Simulation summary

At the PBE level, B6CrReSc in Pmma, no. 51 shows a max. atomic moment of 1.58 μB, a Js of 0.23 T, a spin polarization ratio at the Fermi energy (absolute value) of 22 % and an energy by which FM order is favored over the best competing order of 7 meV per magnetic atom.
At the r2SCAN level, GeRuO4 in I41md shows a max. atomic moment of 0.98 μB and a Js of 0.00 T.
According to r2SCAN, C2FeMn3 in Pm, no. 6 has a max. atomic moment of 2.55 μB, a Js of 1.88 T, a spin polarization ratio at the Fermi energy (absolute value) of 23 % and an energy by which FM order is favored over the best competing order of 43 meV per magnetic atom.
At the r2SCAN level, LaMn2Ge2 in I4/mmm shows a max. atomic moment of 3.70 μB and a spin polarization ratio at the Fermi energy (absolute value) of 0.0 %. As measured, it has an ordered moment of 3 μB (for Mn, 2 K, neutron diffraction).
At the r²SCAN+rVV10 level, MnRbScSe3 in Cmcm, no. 63 shows a max. atomic moment of 4.04 μB, a Js of 0.00 T and an energy by which FM order is favored over the best competing order of -102 meV per magnetic atom.
At the r2SCAN level, LiMn3NaS4 in P-42m, no. 111 shows a max. atomic moment of 4.13 μB, a Js of 0.00 T and an energy by which FM order is favored over the best competing order of -354 meV per magnetic atom.
According to r2SCAN, GeIrMn6 in Fm-3m, no. 225 (remark: the magnetic order is undecided) has a max. atomic moment of 3.80 μB, a Js of 0.69 T, a spin polarization ratio at the Fermi energy (absolute value) of 17 % and an energy by which FM order is favored over the best competing order of -165 meV per magnetic atom.
At the r2SCAN level, Cs2MnO3 in C2/m shows a max. atomic moment of 2.07 μB, a Js of 0.00 T and an energy by which FM order is favored over the best competing order of -219 meV per magnetic atom.
At the r²SCAN+U level, F7TaV in Cmcm, no. 63 shows a max. atomic moment of 2.05 μB, a Js of 0.00 T and an energy by which FM order is favored over the best competing order of -7 meV per magnetic atom.
According to r²SCAN+U, Cs2O9V4 in I-42d, no. 122 has a max. atomic moment of 0.68 μB, a Js of 0.00 T and an energy by which FM order is favored over the best competing order of -3.2 meV per magnetic atom.
At the r²SCAN+rVV10 level, BaCrSe3 in P-1 shows a max. atomic moment of 2.87 μB, a Js of 0.00 T and an energy by which FM order is favored over the best competing order of -1 meV per magnetic atom.
At the r2SCAN level, NiCrF6 in R-3 shows a max. atomic moment of 1.79 μB, a Js of 0.00 T and an energy by which FM order is favored over the best competing order of -87 meV per magnetic atom.
According to r2SCAN, Mn3PtC in Pm-3m has a max. atomic moment of 3.27 μB, a Js of 0.00 T, a spin polarization ratio at the Fermi energy (absolute value) of 0.0 % and an energy by which FM order is favored over the best competing order of -159.9 meV per magnetic atom.
At the r2SCAN level, MnN2Si in Pna21, no. 33 shows a max. atomic moment of 3.86 μB, a Js of 0.00 T and an energy by which FM order is favored over the best competing order of -264 meV per magnetic atom.
At the PBE level, In2NiS4 in Imma, no. 74 shows a max. atomic moment of 1.14 μB, a Js of 0.00 T and an energy by which FM order is favored over the best competing order of -99 meV per magnetic atom.
At the r2SCAN level, As2Mn3 in Pmc21, no. 26 shows a max. atomic moment of 4.04 μB, a Js of 0.00 T, a spin polarization ratio at the Fermi energy (absolute value) of 0.0 % and an energy by which FM order is favored over the best competing order of -307 meV per magnetic atom. Measurements on As2Mn3 (C2/m) find an ordered moment of 4.48 μB (for Mn, give or take 0.13, the largest of four Mn sites, at 3 K, by neutron diffraction, on a powder) and a net moment of 0.198 μB/atom (in a field of 10 kOe, at a low temperature, by magnetometry, on a powder).
According to r2SCAN, AcAg3O12P3 in Fm-3c, no. 226 has a max. atomic moment of 0.41 μB, a Js of 0.00 T and an energy by which FM order is favored over the best competing order of -65 meV per magnetic atom.
At the r²SCAN+U level, Ba4F20Mo3Sc in P-1, no. 2 (remark: the magnetic order is undecided) shows a max. atomic moment of 1.71 μB, a Js of 0.06 T and an energy by which FM order is favored over the best competing order of -4 meV per magnetic atom.
According to r2SCAN, CrLaSe3 in Pnma, no. 62 has a max. atomic moment of 2.93 μB, a Js of 0.30 T and an energy by which FM order is favored over the best competing order of 8 meV per magnetic atom.
According to PBE, Cu4LaMn3O12 in R-3, no. 148 has a max. atomic moment of 2.17 μB, a Js of 0.34 T and a spin polarization ratio at the Fermi energy (absolute value) of 15 %.
At the r2SCAN level, Ce2Fe3Mn in R-3m, no. 166 shows a max. atomic moment of 3.19 μB, a Js of 0.80 T and a spin polarization ratio at the Fermi energy (absolute value) of 75 %.
At the r²SCAN+U level, Cl6MnZr2 in C2/m, no. 12 shows a max. atomic moment of 4.46 μB, a Js of 0.00 T and an energy by which FM order is favored over the best competing order of -6 meV per magnetic atom.
According to r²SCAN+U, MnO6Si2Sr in C2, no. 5 has a max. atomic moment of 4.21 μB, a Js of 0.00 T and an energy by which FM order is favored over the best competing order of -14 meV per magnetic atom.
According to r2SCAN, Cu2FO4P in C2/c, no. 15 has a max. atomic moment of 0.71 μB, a Js of 0.00 T and an energy by which FM order is favored over the best competing order of -10 meV per magnetic atom.